Simulation summary

Task: estimate the PET-OMat-S (machine-learned potential) result for Mg2Cd3HgS6 (No. 156).
Answer: volume 25.2 Å^3/atom

Task: estimate the SevenNet-0 (machine-learned potential) result for In (Cmcm) (remark: doubtful: it relaxed to a cell whose proportions differ from the given one's by over 8%).
Answer: volume 27.7 Å^3/atom
When In (I4/mmm) is measured, the volume is 25.49 Å³/atom (diffraction).

Task: estimate the r²SCAN0 result for Si-III (P = 4 GPa).
Answer: volume 17.4 Å^3/atom
In experiments on Si (Ia-3) at ambient pressure, the volume is 18.26 Å³/atom (diffraction).

Task: estimate the PBEsol result for SiSSe (No. 9).
Answer: volume 23.6 Å^3/atom

Q: What does r2SCAN give for ZrHfZn (No. 107)?
A: The volume is 20.0 Å^3/atom.

Q: What does PET-OMat-S (machine-learned potential) give for V4Mo2N3 (No. 5)?
A: The volume is 11.2 Å^3/atom.

Q: What does r²SCAN+D3(BJ) give for BiAlSb2S6 (No. 160)?
A: The volume is 23.1 Å^3/atom.

Q: What does PET-MAD-S 1.6 (machine-learned potential) give for ordered In0.25Ga0.5Al0.25Sb (No. 25)?
A: The volume is 30.5 Å^3/atom.

Q: What does SevenNet-0 (machine-learned potential) give for inverse spinel Fe3O4?
A: The volume is 11.2 Å^3/atom.
Experimentally, it has a volume of 10.49 Å³/atom (diffraction).

Task: estimate the PBEsol result for AgRhPbS4 (No. 74).
Answer: volume 20.7 Å^3/atom

Q: What does PET-OMAD-S (machine-learned potential) give for ordered SrMg0.5Cd1.5InSn (No. 5)?
A: The volume is 26.8 Å^3/atom.

Q: What does PET-MAD-S 1.6 (machine-learned potential) give for Zr2CN (P3m1)?
A: The volume is 12.6 Å^3/atom.

Q: What does MS-PBEl give for Hf3ZrNb2N6 (P-6m2)?
A: The volume is 11.3 Å^3/atom.

Task: estimate the r2SCAN result for PbCd2S3 (No. 44) (uniaxial [001] strain of +4.5%).
Answer: volume 28.5 Å^3/atom

Task: estimate the WC result for Sn3PtO8 (No. 71).
Answer: volume 12.1 Å^3/atom

Task: estimate the Stillinger-Weber (force field) result for ordered Hg0.125Zn0.875S0.75Te0.25 (No. 156) (under biaxial strain of +2% in the (0001) plane).
Answer: volume 23.2 Å^3/atom

Task: estimate the PBEsol result for In4Al2NP5 (Pm).
Answer: volume 21.8 Å^3/atom

Q: What does r2SCAN give for Ag2GeTe3 (No. 36)?
A: The volume is 31.4 Å^3/atom.

Task: estimate the r2SCAN result for A15 Ta3Sn (uniaxial [111] strain of -1%).
Answer: volume 18.6 Å^3/atom
In the lab, unstrained Ta3Sn (Pm-3n) shows a volume of 18.36 Å³/atom (diffraction).

Q: What does r²SCAN+rVV10 give for Sr2PbSnO6 (No. 14)?
A: The volume is 13.9 Å^3/atom.

Task: estimate the BEEF-vdW result for MgHfCuZn (No. 44).
Answer: volume 16.9 Å^3/atom

Q: What does SevenNet-l3i5+D3(BJ) (machine-learned potential) give for chalcopyrite ZnSnN2 (No. 122) (P = 7.5 GPa)?
A: The volume is 13.0 Å^3/atom.

Q: What does PET-MAD-S 1.6 (machine-learned potential) give for SrAl3Si (I4mm)?
A: The volume is 21.0 Å^3/atom.

Q: What does BLYP give for Sc3Ni2Zn (P4/mmm) (+1.2% biaxial strain in the (100) plane)?
A: The volume is 17.3 Å^3/atom.